## hafnium titanate (HfTiO4) [P2_1/c]
r2SCAN+U results
magnetic moment: 0.00 μB/atom

## Ga2TiO2 [P2/c]
r2SCAN meta-GGA results
remark: the magnetic order is undecided
magnetic moment: 0.01 μB/atom

## Cd1 Ho1 Mn1 O6 Sc1 [F-43m]
r2SCAN+U results
remark: 4f moments left out
magnetic moment: 0.00 μB/atom

## LiCuTe [P4/nmm]
r2SCAN+rVV10 results
magnetic moment: 0.00 μB/atom

## ScGa3N4 [Cm]
r2SCAN meta-GGA results
magnetic moment: 0.00 μB/atom

## As6 Co1 La3 Pd5 Sr3 [P31m]
r2SCAN meta-GGA results
remark: the magnetic order is undecided
magnetic moment: 0.11 μB/atom

## antiferroelectric PZO
r2SCANh results
magnetic moment: 0.00 μB/atom

## copper oxysulfate (Cu2O(SO4)) [P4_32_12]
r2SCAN+U results
magnetic moment: 0.00 μB/atom
measured: CuS0.5O2.5 (alloy, C2/m): saturation moment per atom 0.0575 μB (along b, 1.5 K, neutron diffraction)